First-principles data

* InAl2Sb3 (space group P3m1), (11-20) surface, 9.0 Å film: DFT-PBE γ_surf 0.43 J/m^2
* Mo2SSe3 (space group P3m1), arsenic substitutional on sulfur (AsS), site fraction 1/4: DFT-PBE (remark: doubtful: it includes the strain energy of another functional's geometry) energy of substitution 1.62 eV
* Ga3InS4 (space group P3m1), silicon substitutional on gallium (SiGa) (site 1 of 3), site fraction 1/12: PBE+D3(BJ) (remark: doubtful) net spin magnetic moment per cell 0.152 μB, maximum atom-resolved spin moment 0.012 μB
* GeAsSe (space group Pnna), ultrathin sheet, number of layers: 2: PBE+D3(BJ) cleavage energy E_cl 0.38 J/m^2
* WMoS3Te (space group P3m1), neutral Te-on-S antisite (site 1 of 3), 24-atom cell, from the pure elements: SevenNet-0+D3(BJ) (machine-learned potential) formation enthalpy 1.34 eV
* BiInO3 (bismuth indate) (space group Pnma), (100) slab, film 6.1 angstroms in thickness: SevenNet-l3i5 (machine-learned potential) γ_surf 0.59 J/m^2
* Li2ZrTeO6 (space group R3), Zn substituting for Li (site 1 of 2), 1 in 8: DFT-r2SCAN lattice parameter a 5.188 angstrom, unit-cell parameter c 14.00 angstrom, ⟨d_NN⟩ (dopant site, 3-fold coordination) 1.988 angstrom, relative variation of the volume per atom 1.794 %
* epsilon-InSe (space group P-6m2), sheet, 1 layer: PBE+D3 CBM depth below vacuum 4.32 eV [measured: InSe (layered, R3m): electron affinity = 4.45 eV (few layers)]